Calculated properties

Crystal; Space group; System; Method; Remark; Result; observed
gallium(III) oxide (Ga2O3); Pbcn; (100) facet, 14.7 Å film; HSE06; -; EA 3.5 eV; Ga2O3 (C2/m): electron affinity = 4 eV (single crystal, (100) face, photoemission spectroscopy)
CdGeAsP; I212121; -; r2SCAN+rVV10; -; median of the energy distribution of optical transitions 3.603 eV; -
Zr5FeSb3; P63/mcm; Bi substituting for Sb, 1 in 12; r²SCAN; doubtful; substitutional energy 0.9 eV; -
Ag2GeSiS4; Pmn21; -; HSE06; -; calculated direct band gap 2.881 eV; -
MoNiAl10; R-3; palladium replacing nickel (PdNi), 1 in 4; PBEsol; -; density of states within about 0.4 eV of the Fermi energy 0.495 states/eV per atom; -
Zr6CoSe2; P31m; neutral zirconium vacancy (VZr) (14-fold site), 27-atom cell; HSE06; -; density of states within about 0.4 eV of the Fermi energy 0.537 states/eV per atom; -
YNi2Cu4; I4/mmm; (101) facet, 7.6 Å film; HSE06; -; workfunction 4.4 eV; -
Ta3Nb3W4Mo2; I4/mmm; -; MACE-MPA-0 (machine-learned potential); -; formation enthalpy -0.1 eV atom⁻¹; -
InGa6P7; R3; neutral phosphorus vacancy (VP) (site 3 of 3), 28-atom cell; SOGGA; doubtful: the moment doesn't fit the electron count, so bands are partly filled on this k-mesh; "calculated largest Eg near the Fermi energy 1.033 eV; calculated energy gap between occupied and unoccupied states 0.000 eV"; -
germanium (Ge); P42/mnm; (101) facet, 9.7 Å film, hydrogen-capped; PBEsol; -; EA 3.6 eV; -
Mg5HfAg4; P4/mmm; -; HSE06; -; density of states within about 0.2 eV of the Fermi energy 0.392 states/eV per atom; -
BaNiF4; Cmc21; (010) surface, 21.6 Å film; HSE06; -; ionisation energy 8.2 eV; -